Within DFT-HSE06, Bi5Sb3O14 (P-1, #2) is found to have a photon energy at which the absorption coefficient reaches 10 μm⁻¹ of 2.780 eV, a power reflection coefficient at 589 nm of 17.16 %, a 589 nm refractive index of 2.414, a k (589 nm) of 0.000, a 193 nm refractive index of 2.458 and a k (193 nm) of 1.256.
Within HISS, the Ca-Zn-Al compound Ca5Zn2Al (Fmmm, #69) is found to have a density of states N(E) averaged over approximately E_F ± 0.4 eV of 0.557 states/eV per atom.
Within SG4, GeSi13 (Imm2, #44) is found to have a calculated max. energy gap near E_F of 0.393 eV and a calculated energy gap between occupied and unoccupied states of 0.393 eV.
the Ca-Ag-Zn compound Ca5Ag4Zn (P4/mmm, #123) was studied in MACE-MPA-0 (machine-learned potential), where its min. optical phonon freq. at Γ (imag. as negative) equals 37.15 1/cm.
The neutral Li_{i} defect in ordered Hf0.25Zr0.75S1.5Se0.5 (P1, #1) (24 atoms/cell) was studied in HSE06+D3(BJ), where its calculated max. energy gap near E_F equals 1.001 eV and its calculated energy gap between occupied and unoccupied states equals 0.000 eV.
The Al_{S} defect in Y2CuS2Te2O14 (P-1, #2) (1/6 substitution) was studied in DFT-PBEsol, where its total spin magnetic moment of the cell equals 0.000 Bohr magnetons and its maximum site-projected spin moment equals 0.000 Bohr magnetons.
Within r²SCAN+rVV10, the (1 0 0) surface plane of manganese zirconium germanide Mn2ZrGe2 (I4/mmm, #139) (slab thickness = 7.5 Å) is found to have a calculated E_gap of 0.00 eV.
The neutral Vac_{La} defect (11-fold site) in La-Ag-Ga compound La2AgGa2 (C2/m, #12) (30 atoms/cell) was studied in DFT-PBEsol, where its density of states N(E) averaged over approximately E_F ± 0.4 eV equals 0.838 states/eV per atom.
The (0 1 0) surface plane of ordered In0.25Ga0.25Al0.5N (C2/m, #12) (slab thickness = 4.5 Å) was studied in DFT-PBEsol, where its workfunction equals 4.61 eV.
Within DFT-PBEsol, EuPtGe (P213) is found to have a unit cell dimension a of 6.466 Å, a D_calc of 10.31 g/cc, a mean NN distance of 2.648 Å and a shortest interatomic distance of 2.382 Å. When EuPtGe (P213) is measured, a = 6.546 Å (diffraction).
Within r²SCAN+rVV10, the Mn-Ag-Zn compound MnAgZn (P4/nmm, #129) is found to have an atomic volume of 13.5 Å3/atom.
Within PET-MAD-S 1.6 (machine-learned potential), the neutral Vac_{Sb} defect (4-fold site) in lanthanum copper palladium antimonide LaCuPdSb2 (P4/nmm, #129) (relative to the pure elements, supercell of 40 atoms) is found to have a formation energy E_f of 0.61 eV.
The Pb_{Mo} defect (site 1 of 2) in β-MgMoO4 (1/4 substitution) was studied in DFT-PBEsol, where its total spin magnetic moment of the cell equals 2 Bohr magnetons and its maximum site-projected spin moment equals 0.638 Bohr magnetons.
The Si_{P} defect (site 3 of 4) in ordered InP0.5As0.25Sb0.25 (Cm, #8) (1/8 substitution) was studied in DFT (LDA) (remark: doubtful: it includes the strain energy of another functional's geometry), where its substitution energy equals 1.30 eV.
Within DFT-HSE06, the Ta_{Nb} defect (site 2 of 2) in niobium tin sulfide Nb3SnS6 (P6322, #182) (1/12 substitution) is found to have a density of states N(E) averaged over approximately E_F ± 0.4 eV of 0.253 states/eV per atom.
The neutral Si_{i} defect in ordered SrRhGe0.5Si0.5 (P4mm, #99) (24 atoms/cell) was studied in optB88-vdW, where its density of states N(E) averaged over approximately E_F ± 0.4 eV equals 0.444 states/eV per atom.
The neutral Mg_{Hf} defect in magnesium yttrium hafnium oxide MgY2HfO6 (R3, #146) (40 atoms/cell) was studied in DFT-HSE06, where its total spin magnetic moment of the cell equals 2 Bohr magnetons.
Within HSE12, the Co_{Ni} defect in rubidium nickel arsenide Rb2NiAs2 (C2/c, #15) (1/6 substitution) is found to have a calculated max. energy gap near E_F of 1.449 eV, a calculated energy gap between occupied and unoccupied states of 1.449 eV, a total spin magnetic moment of the cell of 1 Bohr magnetons and a maximum site-projected spin moment of 1.462 Bohr magnetons.
the Nb-Ta-Au compound Nb2TaAu2 (Fmmm, #69) was studied in PET-MAD-S 1.6 (machine-learned potential), where its atomic volume equals 17.7 Å3/atom.
Within DFT-HSE06, the (1 1 0) surface plane of hafnium zirconium niobium nitride HfZr3NbN5 (I4mm, #107) (slab thickness = 6.8 Å) is found to have a calculated E_gap of 0.00 eV.
Within SevenNet-0 (machine-learned potential), the Mo-Pd-Pt compound Mo4Pd7Pt (C2, #5) is found to have an atomic volume of 15.3 Å3/atom.
The neutral Sc_{Al} defect (site 2 of 2) in ordered Sc0.2In0.4Al0.4N (Cm, #8) (30 atoms/cell) was studied in DFT-r2SCAN, where its mean radial shift ⟨Δr⟩ of the defect's first neighbours (negative if inward) equals 0.091 Å and its maximum atomic displacement in the host lattice equals 0.127 Å.
Within DFT-PBEsol, Se substituting for Bi (site 3 of 3) in Y4SbBi3 (P2/c) (1 in 12) (remark: doubtful) is found to have a density of states N(E) averaged over approximately E_F ± 0.4 eV of 0.201 states/eV per atom.
the Mn-Zn-Ga compound MnZn11Ga (Cm, #8) was studied in DFT-r2SCAN, where its magnetization M equals 0.21 Bohr magnetons per atom.